Compound & Symmetry & System & experiment & Functional & Remark & Result \\
\hline
Ag1 Eu1 F1 S1 & P4/nmm, #129 & - & - & PBEsol & - & elastic tensor component C13 54.18 GPa; elastic tensor component C33 96.39 GPa; elastic tensor component C44 27.79 GPa; largest on-site spin moment 6.676 μ_B; isotropic Poisson ratio (VRH) 0.317; polycrystalline longitudinal sound velocity 3.946 km s⁻¹ \\
Ba1 Ga3 Pd1 & I4mm, #107 & - & - & MACE-MPA-0 (machine-learned potential) & - & elastic tensor component C44 29.38 GPa; isotropic Poisson ratio (VRH) 0.291; polycrystalline longitudinal sound velocity 3.459 km s⁻¹; transverse acoustic velocity vT in polycrystalline form 1.878 km s⁻¹; Debye temperature from elastic constants 220.4 K \\
Hg1 Mg3 S6 Zn2 & P3m1, #156 & - & - & HSE06 & - & lowest ω_opt(Γ) (< 0 if imaginary) 29.07 cm⁻¹ \\
C1 S1 Y2 & R3m, #160 & - & - & PBEsol & doubtful: the gap is so narrow that the bands may be inverted & harmonic mean of the directional hole effective masses 0.198 mₑ \\
Mo1 Se3 Te1 Zr1 & P3m1, #156 & +0.5% biaxial strain in the (0001) plane & - & LDA & - & mean atomic volume 22.8 Å³ per atom \\
Ca4 Cl1 I1 N2 & P-6m2, #187 & -1% uniaxial strain along [11-20] & - & r2SCAN & - & lowest ω_opt(Γ) (< 0 if imaginary) 63.46 cm⁻¹ \\
Li2 S2 Se2 Si1 Zn1 & C2, #5 & - & - & PBEsol & - & formation energy from the elements -0.93 eV per atom \\
In1 Sb1 Se2 & R-3m, #166 & - & - & PBEsol & - & calculated density 6.268 g/cm3; average nearest-neighbor distance 2.938 Å; unit cell dimension a 4.162 Å; unit cell dimension c 20.90 Å; Sb-site bond length averaged over the 6 nearest neighbours 2.907 Å \\
Al1 Ga2 In1 Sb4 & P-42m, #111 & - & - & SevenNet-l3i5 (machine-learned potential) & - & mean atomic volume 31.5 Å³ per atom \\
Bi1 Ca4 Cl1 Te2 & I4/mmm, #139 & - & - & AK13 & - & computed energy band gap 2.09 eV \\
C1 Hf3 Sn1 & Pm-3m, #221 & - & - & r2SCAN & - & formation energy from the elements -0.50 eV per atom \\
MgV2O6 & C2/m & -1.6% biaxial strain in the (001) plane & - & r2SCAN & doubtful: this method may have relaxed the cell to another structure than the given one & lowest ω_opt(Γ) (< 0 if imaginary) 111.6 cm⁻¹; direction-averaged optical dielectric constant 3.925 \\
Cd1 Cl6 Cs1 Tl1 & P312, #149 & - & - & rev-vdW-DF2 & - & formation energy from the elements -1.31 eV per atom \\
Ru3 Ti2 Zr1 & P4/mmm, #123 & - & - & PBEsol & - & formation energy from the elements -0.68 eV per atom \\
Cu1 Fe1 Pd1 Pt1 & F222, #22 & - & - & optPBE-vdW & - & mean density of states in a window of roughly ±0.4 eV centred on EF 0.611 states/eV per atom; spin polarization near the Fermi level -47.41 %; largest on-site spin moment 3.150 μ_B \\
W4Ni3 & P6/mmm & - & - & LDA & doubtful: it includes the strain energy of another functional's geometry & formation energy from the elements 0.04 eV per atom \\
CoNiFe & Imm2 & - & CoNiFe (alloy, Fm-3m): Young's modulus 174 GPa (isotropic average from single-crystal sound velocities); CoNiFe (Fm-3m): shear modulus 60 GPa (polycrystal), Poisson's ratio 0.35 (polycrystal) & EAM (force field) & - & G_VRH 54.39 GPa; Young's modulus (Voigt–Reuss–Hill average) 146.1 GPa; isotropic Poisson ratio (VRH) 0.343; polycrystalline longitudinal sound velocity 5.158 km s⁻¹; transverse acoustic velocity vT in polycrystalline form 2.519 km s⁻¹; Debye temperature from elastic constants 376.5 K \\
Na2TlPSe4 & I-42m & - & - & PBEsol & - & elastic tensor component C33 28.55 GPa; elastic tensor component C44 2.77 GPa; isotropic Poisson ratio (VRH) 0.394; polycrystalline longitudinal sound velocity 2.543 km s⁻¹; transverse acoustic velocity vT in polycrystalline form 1.066 km s⁻¹; Debye temperature from elastic constants 119.4 K \\
Br6 Ca1 Pt1 & R-3, #148 & - & - & PBEsol & - & harmonic mean of the directional hole effective masses 1.618 mₑ; G_VRH 11.90 GPa; Young's modulus (Voigt–Reuss–Hill average) 31.15 GPa; elastic tensor component C11 40.44 GPa; elastic tensor component C12 15.25 GPa \\
S2 Se1 Zn3 & Cmc2_1, #36 & - & - & PBEsol & - & lowest ω_opt(Γ) (< 0 if imaginary) 61.76 cm⁻¹; average κL at room temperature 18.41 W m-1 K-1; isotopically pure lattice thermal conductivity κ_pure at room temperature, averaged over x, y and z 19.52 W m-1 K-1 \\
Ba2SrMg2P4 & C2/m & - & - & r2SCAN & - & mean atomic volume 26.5 Å³ per atom \\
Cu2 La1 O4 Sc1 & P-3m1, #164 & - & - & EV93 & doubtful & conduction-band effective mass 1.25 mₑ \\
cubic SrF2 & Fm-3m & started as fluorite & bulk modulus 74 GPa & r2SCAN & - & bulk modulus B0 75 GPa \\
Ag1 K1 O2 & C2/m, #12 & - & - & MACE-MPA-0 (machine-learned potential) & without LO-TO splitting & ω_max(Γ) 483 cm⁻¹ \\
In3 Nb5 & Cmmm, #65 & - & - & PET-OMat-S (machine-learned potential) & - & mean atomic volume 19.4 Å³ per atom \\
TiPt2Cu & I4/mmm & - & - & PET-OMAD-S (machine-learned potential) & - & lowest ω_opt(Γ) (< 0 if imaginary) 106.6 cm⁻¹ \\
Cd1 Cu2 Ge1 S1 Se1 Te2 & Cm, #8 & - & - & BLYP & - & mean density of states in a window of roughly ±0.2 eV centred on EF 0.055 states/eV per atom \\
In2 Mg1 O6 Sn1 & R3, #146 & +1% uniaxial strain along [1-100] & - & r2SCAN & - & mean atomic volume 12.0 Å³ per atom \\
S1 Se1 Sn1 Sr1 & Pmm2, #25 & - & - & HSE06 & - & formation energy from the elements -1.33 eV per atom \\
As1 O6 P1 Sn1 & P312, #149 & - & - & PBEsol & - & elastic tensor component C13 69.37 GPa; elastic tensor component C33 173.2 GPa; elastic tensor component C44 41.35 GPa; isotropic Poisson ratio (VRH) 0.301; polycrystalline longitudinal sound velocity 6.616 km s⁻¹; transverse acoustic velocity vT in polycrystalline form 3.530 km s⁻¹ \\
Be1 Cd3 Se1 Te3 & R3m, #160 & - & - & PBEsol & - & formation energy from the elements -0.31 eV per atom \\
Ba2 Br1 Pb2 Sb1 Se2 & I4/mmm, #139 & - & - & HISS & - & computed energy band gap 0.93 eV \\